Computed values

InGeSe (R-3m) | HSE | calculated E_g (direct) 0.75 eV | calculated energy gap including spin-orbit interaction 0.73 eV
La2PtSi2 (No. 12) | r²SCAN | product of resistivity and electron mean free path along the least favourable axis 61.1 ×10⁻¹⁶ Ω m²
LaY2Pd9 (No. 166) | r²SCAN | 5d orbital population per La atom (occupied states) 1.9 | barycentre of the filled part of the La 5d band referenced to the Fermi energy -2.74 eV | 4f orbital population per La atom (occupied states) 0.2 | barycentre of the filled part of the La 4f band referenced to the Fermi energy -2.21 eV | 4d orbital population per Y atom (occupied states) 1.8 | barycentre of the filled part of the Y 4d band referenced to the Fermi energy -2.81 eV
Zr4Co4Si7 (No. 139) | r²SCAN | bare plasma frequency ω_pl 2.09 eV | rms Fermi velocity ⟨v_F²⟩^(1/2) 2.44 ×10⁵ m/s | ρλ 31.0 ×10⁻¹⁶ Ω m² | minimum plasma energy ħω_p 1.67 eV | plasma frequency along the direction where it is highest 2.74 eV | product of bulk resistivity and mean free path (ρ_0λ) along the optimal axis 19.4 ×10⁻¹⁶ Ω m²
Pb2BiF11 (Ibam) | r²SCAN | 6s orbital population per Pb atom (occupied states) 0.8 | lead 6s band centre (filled states only, valence band top at zero) -7.25 eV | 6p orbital population per Pb atom (occupied states) 0.6 | lead 6p band centre (filled states only, valence band top at zero) -4.01 eV | 6s orbital population per Bi atom (occupied states) 1.8 | bismuth 6s band centre (filled states only, valence band top at zero) -7.02 eV
AuSnAsTe3 (P21/m) | r²SCAN+rVV10 | electric field gradient (EFG) V_zz at tin nuclei 7.89 ×10²¹ V/m² | η of the EFG at Sn 0.51 | electric field gradient (EFG) V_zz at arsenic nuclei -3.42 ×10²¹ V/m² | η of the EFG at As 0.35 | modulus of the arsenic nuclear quadrupole coupling e²Qq/h 25.7 MHz | highest ν_NQR(As) 13.1 MHz
KCuUSe4 (No. 11) | r²SCAN+rVV10 | cell volume per atom 25 Å^3/atom
Hf5ZrN6 (No. 12) | r²SCAN | 5d orbital population per Hf atom (occupied states) 2.4 | barycentre of the filled part of the Hf 5d band referenced to the Fermi energy -4.82 eV | 4d orbital population per Zr atom (occupied states) 2.6 | barycentre of the filled part of the Zr 4d band referenced to the Fermi energy -4.07 eV | 2p orbital population per N atom (occupied states) 4.1 | barycentre of the filled part of the N 2p band referenced to the Fermi energy -5.86 eV
HfAuIn (No. 139) | r²SCAN | reflectivity at 450 nm 61 % | reflectivity at 550 nm 61 % | reflectivity at 633 nm 57 % | reflectivity at 650 nm 56 %
BaSm2O4 (No. 62) | r²SCAN | electric field gradient (EFG) V_zz at barium nuclei -7.30 ×10²¹ V/m² | η of the EFG at Ba 0.18 | modulus of the barium nuclear quadrupole coupling e²Qq/h 41.7 MHz | highest ν_NQR(Ba) 20.9 MHz
V6InSi (Pm-3) | r²SCAN | V–V nearest-neighbor distance 2.26 angstrom | shortest V–Si bond length 2.67 angstrom | shortest V–In bond length 2.73 angstrom
barium hexahydroxocuprate(II) (No. 14) | r²SCAN | cell volume per atom 11 Å^3/atom [lab value: volume 10.85 Å³/atom (298 K, diffraction)]
Ca3MgAg (No. 11) | r²SCAN | average partial charge on calcium by Bader partitioning 1.21 e | average partial charge on magnesium by Bader partitioning -2.12 e | average partial charge on silver by Bader partitioning -1.50 e
silver(I) tellurite (No. 12) | r²SCAN+rVV10 | CBM effective mass 1.00 m_e
Y2CrPt3Ge4 (No. 115) | r²SCAN | formation energy -0.9 eV atom⁻¹
La2H5 (I41/amd) | r²SCAN (remark: metallic, and in good metals electrons carry most of the heat) | B/G 1.73 | longitudinal sound velocity 4.93 km s⁻¹ | shear wave velocity 2.82 km s⁻¹ | average elastic wave velocity v_m 3.13 km s⁻¹ | Debye temperature θ_D 400 K | minimum lattice thermal conductivity 1.1 W m-1 K-1